First-principles data

Within r2SCAN+D3(BJ)-ATM, Cd4S2Se3Zn [R3m] (remark: doubtful: it includes the strain energy of another functional's geometry) is found to have a formation energy of -0.8 eV/atom.

Within PBEsol, MgPt5 [Cmmm] (+1.5% uniaxial strain along [100], other dimensions held) is found to have a lowest optical phonon at the zone centre (negative if imaginary) of 90.68 cm⁻¹.

Within PET-MAD-S 1.6 (machine-learned potential), Be2Cd3SSe4 [Imm2] is found to have a volume of 23 Å³/atom.

MoNi4Pd [F-43m] was studied in PET-OMat-S (machine-learned potential), where its volume equals 12 Å³/atom.

Within PET-OMat-S (machine-learned potential), TiVC [P21/m] (remark: without LO-TO splitting) is found to have a highest zone-center phonon frequency of 679 cm-1.

NbNiPt [C2/c] was studied in PBEsol+DMFT, where its largest lasting moment of a d shell in the paramagnet equals 0.097 μB, its largest instantaneous moment of a d shell equals 1.728 μB and its mass enhancement of the quasiparticles equals 1.247.

Within HSE06, HfNbN [Cmmm] is found to have a density of states within about 0.2 eV of the Fermi level of 0.416 states/eV per atom.

Within r2SCAN, B4ScY [Immm] is found to have a density of states within about 0.2 eV of the Fermi level of 0.295 states/eV per atom, a Drude plasma energy (mean over directions) of 5.176 eV and a resistivity times mean free path, ρλ (mean over directions) of 11.76 10⁻¹⁶ Ω m².

Within PBEsol, AuHfSnZr5 [Pmm2] is found to have a formation energy of -0.4 eV/atom.

Within r2SCAN, Al3IrRu4Ti2 [P4mm] is found to have a density of states within about 0.2 eV of the Fermi level of 0.438 states/eV per atom.

Ge2Ru3Sc3Si [P-62m] was studied in PBEsol, where its bulk modulus equals 165 GPa.

Within PBEsol, Si4TiW5 [P4/mmm] is found to have a bulk modulus of 234 GPa.

thallium arsenic selenide [R3m] was studied in OFR2, where its volume equals 29 Å³/atom. Measurements on it find a volume of 28.50 Å³/atom (diffraction).

Within evGW@r2SCAN, Cs3F10RbSb2 [Amm2] is found to have a computed band gap of 8.5 eV.

B6InTi2 [R-3m] was studied in PBEsol, where its lowest optical phonon at the zone centre (negative if imaginary) equals 163.2 cm⁻¹.

Within r2SCAN+rVV10, 2H-tungsten disulphide (+2% uniaxial strain along [1-100]) is found to have a volume of 18 Å³/atom. When unstrained WS2 (P63/mmc) is measured, the volume is 17.68 Å³/atom (diffraction).

CNbSiZr [P-6m2] was studied in LDA, where its density of states within about 0.2 eV of the Fermi level equals 0.498 states/eV per atom.

Within HSE03, Co2FeNiZr8 [P422] is found to have a computed band gap of 0.0 eV.

Within PBEsol, Sr2Ti2SnO8 [C2/m] (remark: doubtful) is found to have a hole mass (harmonic mean over directions) of 1.732 m_e.

Ba4SeTe3 [Pmmm] (-2.4% biaxial strain in the (001) plane, other dimensions held) was studied in r2SCAN, where its computed smallest direct gap equals 1.882 eV.

Cd3Hg2S8Zn3 [P3m1] was studied in LDA, where its computed smallest direct gap equals 0.680 eV.

Within r2SCAN, LiNa7S4 [Pm] is found to have a formation energy of -1.3 eV/atom.

Within SCAN+rVV10, BrCsIK [R3m] (-1% uniaxial strain along [0001]) is found to have a computed smallest direct gap of 4.334 eV.

Within PBEsol, ErPtBi [F-43m] (+1% biaxial strain in the (001) plane) is found to have a volume of 25 Å³/atom.